* La2RhZn in P4/mmm: PBE crystal density 7.425 g/cm^3, avg. NN distance r<sub>NN</sub> 3.154 Å, unit-cell parameter a 3.700 Å, lattice parameter c 7.288 Å, Rh-site bond length averaged over the 8 nearest neighbours 3.118 Å
* Ni<sub>8</sub>In<sub>2</sub>Se in P4/mmm: LDA crystal density 9.621 g/cm^3, avg. NN distance r<sub>NN</sub> 2.440 Å, unit-cell parameter a 3.659 Å, lattice parameter c 10.03 Å, d<sub>avg</sub> (Ni site to first-shell neighbours) 2.564 Å
* AlCu in Pm-3m: PBE crystal density 5.570 g/cm^3, avg. NN distance r<sub>NN</sub> 2.598 Å, unit-cell parameter a 3.000 Å, minimum Cu–neighbor distance d<sub>min</sub> 2.598 Å [observed: AlCu (η, C2/m): density 5.31 g/cm³]
* LaNiHgSi in Cmmm: PBE crystal density 8.487 g/cm^3, avg. NN distance r<sub>NN</sub> 2.595 Å, unit-cell parameter a 4.247 Å, b-axis length 17.82 Å, lattice parameter c 4.407 Å, Hg-site bond length averaged over the 4 nearest neighbours 2.672 Å
* Mn<sub>3</sub>AlC in Pm-3m, uniaxial [110] strain of -0.8%: PBE crystal density 6.191 g/cm^3, avg. NN distance r<sub>NN</sub> 2.051 Å, shortest Al–neighbor distance in the first coordination shell 2.666 Å, longest Al bond length in the first coordination shell 2.696 Å, avg. transverse strain ε<sub>T</sub> 0.219 %
* δ-TaN in Fm-3m: PBE crystal density 14.99 g/cm^3, avg. NN distance r<sub>NN</sub> 2.210 Å, unit-cell parameter a 4.420 Å, Ta-site bond length averaged over the 6 nearest neighbours 2.210 Å [observed: density 15.6 g/cm³ (δ, fcc), a = 4.33 Å (powder)]
* ScGaO3 in R3c: PBEsol crystal density 5.104 g/cm^3, avg. NN distance r<sub>NN</sub> 1.960 Å, unit-cell parameter a 5.167 Å, lattice parameter c 13.74 Å, Sc-site bond length averaged over the 6 nearest neighbours 2.109 Å
* YCN in C2/m: r2SCAN crystal density 4.487 g/cm^3, avg. NN distance r<sub>NN</sub> 1.698 Å, unit-cell parameter a 6.532 Å, b-axis length 3.755 Å, lattice parameter c 6.954 Å, cell angle beta (conventional cell) 94.32 deg
* TaPI in P-6m2, P-6m2 configuration, 35% heteroatomic pairs: r²SCAN+D3(BJ) crystal density 8.087 g/cm^3, avg. NN distance r<sub>NN</sub> 2.621 Å, unit-cell parameter a 3.636 Å, lattice parameter c 24.31 Å
* ordered Ti<sub>0.5</sub>Zr<sub>0.5</sub> in Pmmn: PBEsol crystal density 5.874 g/cm^3, avg. NN distance r<sub>NN</sub> 2.984 Å, unit-cell parameter a 3.051 Å, b-axis length 4.878 Å, lattice parameter c 5.285 Å, Zr-site bond length averaged over the 12 nearest neighbours 3.038 Å
* NiAs-type ZrTe: PBEsol crystal density 7.898 g/cm^3, avg. NN distance r<sub>NN</sub> 2.892 Å, unit-cell parameter a 3.677 Å, lattice parameter c 7.857 Å, minimum Zr–neighbor distance d<sub>min</sub> 2.892 Å [observed: a = 3.953, c = 6.647 Å (NiAs type, 298 K)]
* GaAsS2Se2 in Pm: PBE+D3(BJ) crystal density 4.910 g/cm^3, avg. NN distance r<sub>NN</sub> 2.470 Å, unit-cell parameter a 5.902 Å, b-axis length 3.465 Å, lattice parameter c 6.064 Å, cell angle beta (conventional cell) 90.08 deg